Simulation summary

crystal	space group	case	theory	result	experimental value
(21-30) SrInGaAs<sub>2</sub> surface	P6<sub>3</sub>mc	-	DFT-r2SCAN	surface energy 0.72 J/m2	-
N2S4O2	P-1	-	r2SCAN+rVV10	calculated band gap E<sub>g</sub> 2.10 eV	-
Sc<sub>2</sub>AsS	I4<sub>1</sub>/amd	-	r2SCAN, from the Fermi surface	average plasma frequency 4.77 eV	-
(0 1 1) Cs<sub>2</sub>Te surface	Pnma	-	r2SCAN+rVV10	surface energy 0.25 J/m2	-
monoclinic La<sub>2</sub>Ti<sub>2</sub>O<sub>7</sub>	-	-	DFT-r2SCAN	magnetic moment 0.00 μB/atom	-
SrCaHgGe	P4/nmm	-	r2SCANh	calculated smallest direct band-gap energy E<sub>g</sub>,dir 0.55 eV; volumetric mass density 6.08 g/cm3; energy above the convex hull of competing phases 17 meV atom⁻¹	-
(1 0 1) MoTc<sub>2</sub>Si surface	P4/mmm	-	DFT-PBEsol	surface energy 2.70 J/m2	-
Lu<sub>3</sub>As<sub>2</sub>Se	Immm	-	r2SCAN+rVV10	volumetric mass density 9.35 g/cm3; energy above the convex hull of competing phases -7 meV atom⁻¹; cohesion energy 5.59 eV per atom; Fermi-level density of states 0.23 per eV per atom	-
Mg5Zn2Se7	P3m1	-	DFT-r2SCAN	calculated Kane parameter E<sub>p</sub> for the transition across the lowest direct bandgap 0.23 eV	-
antiperovskite Rb<sub>3</sub>AuO	-	-	DFT-r2SCAN	cell volume per atom 33.9 Å3/atom	volume 33.29 Å³/atom (diffraction)
GaN<sub>5</sub>	Cm	-	DFT-r2SCAN	calculated Kane parameter E<sub>p</sub> for the transition across the lowest direct bandgap 1.94 eV	-
Fe4Ta2O9	P-3c1	temperature: 300, grain: 50	Boltzmann equation in PET-OMat, on a structure that the potential relaxed and DFT didn't	κ<sub>C</sub>/(κ<sub>P</sub> + κ<sub>C</sub>) at 300 K (phonon BTE, ML potential) 20.68 %; Γ<sub>4ph</sub>/Γ<sub>total</sub> of heat-carrying modes (300 K, BTE, ML potential) 8.2 %; phonon MFP at 50% of cumulative κ<sub>L</sub> at 300 K from the Boltzmann transport equation with an MLIP 17.8 nm; κ<sub>L</sub> along a at 300 K (MLIP, BTE) 3.11 W/m·K; lattice thermal conductivity along the b axis at 300 K from the Boltzmann transport equation with a machine-learning potential 3.11 W/m·K; lattice thermal conductivity along [001] at 300 K obtained by solving the BTE with MLIP force constants 3.65 W/m·K	-
Pd<sub>4</sub>Cu<sub>3</sub>H<sub>3</sub>	R3	-	r2SCAN+rVV10	ΔH<sub>f</sub> -0.05 eV per atom	-
(10-13) YNbB<sub>4</sub> surface	P6/mmm	-	DFT-r2SCAN	surface energy 2.56 J/m2	-
Ag2GeTe2Se	Cmc21	-	DFT-HSE06	calculated band gap E<sub>g</sub> 0.59 eV	-
MnZn3	P63/mmc	-	DFT-r2SCAN	ΔH<sub>f</sub> -0.10 eV per atom	-
Ca<sub>3</sub>(BO<sub>3</sub>)<sub>2</sub>	Pnnm	-	DFT-r2SCAN	ΔH<sub>f</sub> -3.12 eV per atom	Ca3(BO3)2 (R-3c): formation enthalpy -3429.1 kJ/mol (298 K)
K<sub>4</sub>Dy<sub>3</sub>BiS<sub>8</sub>	R-3m	-	DFT-r2SCAN	volumetric mass density 4.40 g/cm3; energy above the convex hull of competing phases 2 meV atom⁻¹	-
Hf<sub>2</sub>Ni<sub>2</sub>Sn	P4<sub>2</sub>/mnm	-	DFT-r2SCAN	ΔH<sub>f</sub> -0.58 eV per atom	-
Pd5P8S2	P21/c	wavelength: 630, thickness: 500, diameter: 5, bias: 0, gap: HSE06, bands: semilocal	HSE06, with r2SCAN's spin-orbit correction	calculated energy gap of the photodiode's absorbing layer 1.32 eV	-
Al<sub>2</sub>O<sub>3</sub>	P-3m1	-	DFT-r2SCAN	r2SCAN full-QHA average linear CTE at 300 K 4.2 ppm/°C; fraction of the positive contribution to thermal expansion canceled by modes with negative Grüneisen parameters at 300 K (r2SCAN) 4 %	Al2O3 (phase not stated): linear thermal expansion coefficient 8 10⁻⁶/K (filament)
BaSiBr	I-4	-	DFT-r2SCAN	cell volume per atom 38.7 Å3/atom	-
SmNbO<sub>4</sub>	C2/c	-	DFT-r2SCAN	cell volume per atom 12.9 Å3/atom	-
BeGa<sub>2</sub>O<sub>4</sub>	I-4	-	DFT-r2SCAN	ΔH<sub>f</sub> -2.22 eV per atom	-
MnGaO<sub>3</sub>	Pmma	-	DFT-r2SCAN	compression modulus 111 GPa	-
TiCu3Al	Cmcm	-	G₀W₀@r2SCAN	G0W0 quasiparticle lifetime of electrons 2 eV above the Fermi level 3.0 fs; hot-electron inelastic mean free path at 2 eV calculated with G0W0 1.2 nm; hot-electron inelastic mean free path at 5 eV calculated with G0W0 0.6 nm; G0W0 hole lifetime at 2 eV 8.3 fs; inelastic mean free path (IMFP) of 2 eV holes from G₀W₀ 2.8 nm	-
Be5Se4S	P-4m2	-	r2SCAN+rVV10	magnetic moment 0.00 μB/atom	-
Cs<sub>2</sub>HgCd<sub>4</sub>SnSe<sub>8</sub>	C2/c	-	r2SCAN+rVV10	magnetic moment 0.00 μB/atom	-
Rb4Pd2PoSe2S	Pmma	(100) surface	r2SCAN+rVV10	surface energy 0.44 J/m2	-
Li<sub>3</sub>Au<sub>2</sub>Sn<sub>2</sub>	P-4m2	-	DFT-r2SCAN	volumetric mass density 8.24 g/cm3; energy above the convex hull of competing phases -1 meV atom⁻¹; cohesion energy 3.08 eV per atom; Fermi-level density of states 0.31 per eV per atom	-
NaMgScTeSe<sub>2</sub>	R3m	-	HSEsol	magnetic moment 0.00 μB/atom	-
Cs<sub>4</sub>Au<sub>3</sub>Cl	I4/mmm	-	DFT-r2SCAN	calculated band gap E<sub>g</sub> 2.57 eV	-